Calculated properties

compound, symmetry, lab value, functional, mean atomic volume [A^3/atom]
Bi4FeS7, C2/m, "volume = 24.51 Å³/atom (293 K, diffraction)", r²SCAN, 24.5
Hf3Te2, No. 139, -, r2SCAN+rVV10, 24.8